Al2NP (R3m, No. 160) was studied in RPBE, where its cell volume per atom equals 15.6 Å³ per atom.
D019 YAl3 (P63/mmc) was studied in PET-MAD-S 1.6 (machine-learned potential), where its cell volume per atom equals 19.6 Å³ per atom.
Within GGA-PBEsol, SnGeSi2O8 (Pmmm, No. 47) is found to have a cell volume per atom of 9.4 Å³ per atom.
Within r2SCAN+D3(BJ), HfZrS4 (C2/m, No. 12) is found to have a cell volume per atom of 22.4 Å³ per atom.
Ru4GeSn3 (R3) was studied in GGA-PBE, where its cell volume per atom equals 17.3 Å³ per atom.
Zr2Se3S (P21, No. 4) was studied in GFN1-xTB (tight binding), where its cell volume per atom equals 22.4 Å³ per atom.
A15 Ta3Au was studied in GGA-PBE, where its cell volume per atom equals 18.0 Å³ per atom. Experimentally, it has a volume of 17.78 Å³/atom (diffraction).
Within r²SCAN, Rb2FBr (P4/mbm, No. 127) is found to have a cell volume per atom of 30.5 Å³ per atom.
Ba4HfSnPb2O12 (I4/mmm) was studied in MACE-MPA-0+D3(BJ) (machine-learned potential), where its cell volume per atom equals 15.3 Å³ per atom.
Within rev-vdW-DF2, Ga2Al3B3N8 (Pm, No. 6) is found to have a cell volume per atom of 9.0 Å³ per atom.
Within GGA-PBE, YInN2 (P4/mmm) is found to have a cell volume per atom of 14.0 Å³ per atom.
Within GFN1-xTB (tight binding), GeC3Si12 (R3, No. 146) is found to have a cell volume per atom of 16.0 Å³ per atom.
Within rev-vdW-DF2, ZrSiO4 (Pmc21) is found to have a cell volume per atom of 17.5 Å³ per atom. In experiments on ZrSiO4 (I41/amd), the volume is 10.99 Å³/atom (diffraction).
LiTiO2 (P4/mmm, No. 123) was studied in GGA-PBE, where its cell volume per atom equals 8.8 Å³ per atom.
GeBi2Te4 (R-3m) was studied in optB86b-vdW, where its cell volume per atom equals 32.4 Å³ per atom. As measured, GeBi2Te4 (R-3m) has a volume of 29.61 Å³/atom (diffraction).
ThCr2Si2-type BaPd2As2 (I4/mmm, No. 139) was studied in PET-OMat-S (machine-learned potential), where its cell volume per atom equals 21.6 Å³ per atom.
Within PET-OMAD-S (machine-learned potential), V3TaNb2C6 (P-6) is found to have a cell volume per atom of 11.0 Å³ per atom.
Within r²SCAN, Ag2SbPS6 (Cm, No. 8) is found to have a cell volume per atom of 23.5 Å³ per atom.
Al2B3N5 (Imm2, No. 44) was studied in GGA-PBEsol, where its cell volume per atom equals 7.6 Å³ per atom.
NiAu (C2/m) was studied in EAM (force field), where its cell volume per atom equals 14.0 Å³ per atom.
Within GGA-PBE, HfZrCu2Si4 (P4mm, No. 99) is found to have a cell volume per atom of 15.4 Å³ per atom.
AlBNP (P-6m2, No. 187) was studied in MACE-MPA-0+D3(BJ) (machine-learned potential) (remark: doubtful: it relaxed to a cell whose proportions differ from the given one's by over 8%), where its cell volume per atom equals 13.0 Å³ per atom.
ScBN2 (C2/m, No. 12) was studied in GGA-PBE, where its cell volume per atom equals 9.4 Å³ per atom.
CaMg2Bi2 (P-3m1) was studied in GGA-PBE, where its cell volume per atom equals 31.0 Å³ per atom. As measured, CaMg2Bi2 (P-3m1) has a volume of 29.76 Å³/atom (diffraction).
Within PBE+D3, Sb4Se3SI4 (Pm, No. 6) is found to have a cell volume per atom of 32.1 Å³ per atom.
Sc3In2N5 (C2/m, No. 12) was studied in GGA-PBE, where its cell volume per atom equals 12.1 Å³ per atom.
Within GGA-PBE, Hf8Al3Ga (P422) is found to have a cell volume per atom of 20.2 Å³ per atom.
Within GGA-PBEsol, body-centered cubic Sr is found to have a cell volume per atom of 50.9 Å³ per atom. When Sr (Fm-3m) is measured, the volume is 56.32 Å³/atom (diffraction).
Cd8S4TeSe3 (P3m1, No. 156) was studied in PET-OMAD-S (machine-learned potential), where its cell volume per atom equals 27.1 Å³ per atom.
Within LDA, BN (Fmm2, No. 42) is found to have a cell volume per atom of 8.8 Å³ per atom. As measured, BN (F-43m) has a volume of 5.91 Å³/atom (diffraction).
Within MACE-MPA-0 (machine-learned potential), TaNb2C3 (Immm, No. 71) is found to have a cell volume per atom of 11.4 Å³ per atom.
orthorhombic NiGe (Pnma) was studied in GGA-PBEsol, where its cell volume per atom equals 13.1 Å³ per atom. In the lab, NiGe (Pnma) shows a volume of 13.40 Å³/atom (diffraction).